{"formula": "orthorhombic InAl2AsSb2 (010) surface", "sg": "Imm2", "case": "19.4 Å thick layer", "xc": "GGA-PBEsol", "theoretical min. direct gap [eV]": 0.968}
{"formula": "orthorhombic LiCaAs (001) surface", "sg": "Pnma", "case": "7.8 Å thick layer", "xc": "HSE", "theoretical min. direct gap [eV]": 1.257}
{"formula": "trigonal As", "sg": "P-3m1", "case": "two-dimensional (2D) nanosheet, 4-layer stack", "xc": "PBEsol+D3(BJ)", "remark": "doubtful: the gap is so narrow that the bands may be crossed or inverted", "theoretical min. direct gap [eV]": 0.867, "expt.": "bulk As (Cmce): band gap 0.29 eV (quoted from a scanning tunnelling study)"}
{"formula": "trigonal UBi2O6 (11-20) surface", "sg": "P-3m1", "case": "5.8 Å thick layer", "xc": "HSE", "theoretical min. direct gap [eV]": 3.624}
{"formula": "tetragonal AgInSe2 (110) surface", "case": "8.6 Å thick layer", "xc": "r²SCAN", "theoretical min. direct gap [eV]": 1.425, "expt.": "bulk AgInSe2 (chalcopyrite, I-42d): band gap 1.2 eV (direct)"}
{"formula": "monoclinic Sr4SbBr5 (100) surface", "sg": "C2/m", "case": "9.2 Å thick layer", "xc": "sX-LDA", "theoretical min. direct gap [eV]": 1.884}
{"formula": "orthorhombic ordered Si0.5Ge0.25Sn0.25 (100) surface", "sg": "Ama2", "case": "10.0 Å film with H-terminated surfaces", "xc": "GGA-PBEsol", "theoretical min. direct gap [eV]": 0.736}
{"formula": "monoclinic CdPbAsP (010) surface", "sg": "Cc", "case": "12.9 Å thick layer", "xc": "r²SCAN", "theoretical min. direct gap [eV]": 0.406}
{"formula": "monoclinic Rb2SrSn2Se4", "sg": "C2/m", "xc": "HSE", "theoretical min. direct gap [eV]": 1.267}
{"formula": "tetragonal RbCaF3 (100) surface", "sg": "P4/mbm", "case": "12.5 Å thick layer", "xc": "r²SCAN", "theoretical min. direct gap [eV]": 6.598, "expt.": "bulk RbCaF3 (Pm-3m): band gap 10.9 eV"}
{"formula": "orthorhombic KBa2BiO5", "sg": "Immm", "xc": "HSE", "theoretical min. direct gap [eV]": 3.114}
{"formula": "TeSe2", "sg": "R-3m", "case": "sheet, 2 layers", "xc": "HISS", "theoretical min. direct gap [eV]": 1.341}
{"formula": "orthorhombic TlHgCl3", "sg": "Pnma", "xc": "HISS", "theoretical min. direct gap [eV]": 4.078, "expt.": "band gap 2.74 eV (single crystal, 292 K, optical absorption edge)"}
{"formula": "monoclinic ordered Hf0.5Zr0.5Se1.5Te0.5", "sg": "C2/m", "case": "two-dimensional (2D) nanosheet, 3-layer stack", "xc": "r²SCAN-L", "theoretical min. direct gap [eV]": 0.195}
{"formula": "monoclinic GeO2", "sg": "C2/m", "xc": "HSE", "theoretical min. direct gap [eV]": 4.445, "expt.": "GeO2 (rutile, P42/mnm): band gap 4.68 eV (10 K, optical absorption)"}
{"formula": "KBaSb", "sg": "F-43m", "xc": "HISS", "theoretical min. direct gap [eV]": 2.069}
{"formula": "monoclinic ordered PdSe0.5S1.5 (100) surface", "sg": "P21", "case": "17.3 Å thick layer", "xc": "r²SCAN", "theoretical min. direct gap [eV]": 0.494}
{"formula": "orthorhombic ordered ScOCl0.5Br0.5", "sg": "Pmm2", "case": "two-dimensional (2D) nanosheet, 1 monolayer", "xc": "r²SCAN+D3(BJ)", "theoretical min. direct gap [eV]": 3.941}
{"formula": "tetragonal BeHg3Te4 (100) surface", "sg": "I-42m", "case": "12.6 Å thick layer", "xc": "HSE", "remark": "doubtful: the cells may differ in a second way, such as a distortion that only some of them made, so their differences needn't come from the stated change", "theoretical min. direct gap [eV]": 1.711}
{"formula": "K2CaSn2S4", "sg": "C2/m", "case": "(100) surface, 19.5 Å film", "xc": "HSE", "theoretical min. direct gap [eV]": 1.741}
{"formula": "monoclinic LaBrI2 (001) surface", "sg": "P21/m", "case": "22.5 Å thick layer", "xc": "HSEsol+SOC", "theoretical min. direct gap [eV]": 3.270}
{"formula": "tetragonal ordered In0.2Al0.8Sb", "sg": "I-4m2", "xc": "HSE", "theoretical min. direct gap [eV]": 1.634}
{"formula": "GaAlS2Se", "sg": "Cm", "xc": "HISS", "theoretical min. direct gap [eV]": 3.606, "directionally averaged hole effective mass (harmonic mean) [m₀]": 0.956}
{"formula": "orthorhombic ordered Cd0.2Hg0.8S0.4Se0.6 (010) surface", "sg": "Imm2", "case": "8.5 Å thick layer", "xc": "GGA-PBEsol", "theoretical min. direct gap [eV]": 0.688}
{"formula": "CsInBr3", "sg": "P-1", "case": "(010) surface, 15.0 Å film", "xc": "HSE", "theoretical min. direct gap [eV]": 3.763}
{"formula": "tetragonal Cs2TeI4 (101) surface", "sg": "I4/mmm", "case": "6.4 Å thick layer", "xc": "HSE", "theoretical min. direct gap [eV]": 2.720}
{"formula": "K2Li3Br5", "sg": "C2/m", "case": "(010) surface, 6.3 Å film", "xc": "HISS", "theoretical min. direct gap [eV]": 5.445}
{"formula": "RbAg2Cl3", "case": "(010) thin film, approximately 8 Å thick, indexed in the ordered unit cell, with Au on the outermost Ag sites", "xc": "r²SCAN", "theoretical min. direct gap [eV]": 1.236}
{"formula": "rhombohedral KBiSSe (11-20) surface", "sg": "R3m", "case": "10.4 Å thick layer", "xc": "HSE12s", "theoretical min. direct gap [eV]": 1.955}
{"formula": "monoclinic Sc3NO3", "sg": "P21/m", "xc": "HLE16", "theoretical min. direct gap [eV]": 1.542}
{"formula": "tetragonal Rb2PdBr4Cl2 (101) surface", "sg": "I4/mmm", "case": "11.8 Å thick layer", "xc": "HSE", "theoretical min. direct gap [eV]": 1.966}
{"formula": "tetragonal LaOBr", "sg": "P4/nmm", "xc": "HSEsol", "theoretical min. direct gap [eV]": 5.220, "expt.": "optical gap 5.35 eV (powder, diffuse reflectance edge)"}